Computed values

lithium hydroxide (LiOH) in P4/nmm by rev-vdW-DF2 => volume 8.9 Å³ per atom; vs measured: volume 9.08 Å³/atom (diffraction)